{"formula": "Rb2ScAgCl6", "sg": "P4/mmm", "xc": "DFT (PBEsol)", "cell volume per atom [Å³/atom]": 27}
{"formula": "NbTaVC3", "sg": "P3m1", "xc": "DFT (PBE)", "cell volume per atom [Å³/atom]": 11}
{"formula": "Na2Mn2PAs", "sg": "P4mm", "case": "spins alternating (100) planes", "xc": "DFT (PBEsol)", "cell volume per atom [Å³/atom]": 18}
{"formula": "AlGaNSb", "sg": "P3m1", "xc": "DFT (PBEsol)", "cell volume per atom [Å³/atom]": 18}
{"formula": "WGdB4", "sg": "Pbam", "xc": "PBE+U", "cell volume per atom [Å³/atom]": 11}
{"formula": "ScTe", "sg": "Fm-3m", "xc": "DFT (PBE)", "cell volume per atom [Å³/atom]": 26, "experimental value": "ScTe (P63/mmc): volume 24.71 Å³/atom (293 K, diffraction)"}
{"formula": "LiBr", "sg": "F-43m", "xc": "DFT (PBEsol)", "cell volume per atom [Å³/atom]": 24, "experimental value": "LiBr (Fm-3m): volume 20.81 Å³/atom (diffraction)"}
{"formula": "Al6NbTi", "sg": "C2/m", "case": "ε_biax = +2% in the (100) plane", "xc": "MACE-MPA-0 (machine-learned potential)", "cell volume per atom [Å³/atom]": 16}